First-principles data

Task: estimate the HSE06@PBE result for CuPt-ordered GaAlAs2 in R3m (-4.5% uniaxial strain along [0001], other dimensions held).
Answer: computed direct band gap 1.296 eV

Q: What does PBE give for BaScInSi2 in Cmmm, #65?
A: The V/N is 25 A^3/atom.

Q: What does PBE+D3(BJ) give for W3VS2Se6 in Pm, #6?
A: The ρ_calc is 8.300 g/cc, the average distance from each atom to its closest neighbor is 2.469 angstrom, the unit-cell parameter a is 5.629 angstrom, the b is 3.249 angstrom, the unit cell dimension c is 12.47 angstrom and the lattice parameter β (conventional cell) is 90.14 °.

Q: What does PBE+D3 give for silver bismuth selenide in P3m1, #156 (with the lattice vectors of AuBiSe2)?
A: The density of states N(E) averaged over approximately E_F ± 0.2 eV is 0.145 states/eV per atom.

Task: estimate the r2SCAN+D3(BJ) result for ordered InSe0.25S0.75 in P3m1, #156 (remark: doubtful: it includes the strain energy of another functional's geometry).
Answer: E_f -0.7 eV atom⁻¹

Task: estimate the SevenNet-0+D3(BJ) (machine-learned potential) result for Sb2STe2 in R3m, #160 ((0001) in-plane biaxial strain of +2.25%).
Answer: V/N 29 A^3/atom

Q: What does PBE give for TiV2WN4 in Pmm2 (-0.8% biaxial strain in the (001) plane)?
A: The first-shell W bond distance (max.) is 2.114 angstrom and the lattice strain Δd/d_0 of the (001) planes is 0.409 %.

Task: estimate the PBE+U result for MgHgV3O8 in P63mc, #186.
Answer: net magnetic moment μ 0.2 μ_B/atom

Task: estimate the MACE-MPA-0 (machine-learned potential) result for Pb3S2Se in P-3m1, #164 (uniaxial [11-20] strain of +1.5%).
Answer: strain energy 0.948 meV per atom and uniaxial stress (+ tensile, − compressive) 0.722 GPa

Task: estimate the PBE result for zinc-blende mercuric selenide (remark: doubtful).
Answer: V/N 31 A^3/atom
Measurements on HgSe (F-43m) find a volume of 28.15 Å³/atom (diffraction).

Task: estimate the PBE result for LaTiTaO6 in P312, #149.
Answer: E_f -3.2 eV atom⁻¹

Task: estimate the PBE+D3 result for zinc germanium arsenide in Pna21, #33 (remark: doubtful: the gap is so narrow that the bands may be crossed or inverted).
Answer: computed direct band gap 0.044 eV
As measured, ZnGeAs2 (chalcopyrite, I-42d) has a band gap of 1.15 eV (at Γ).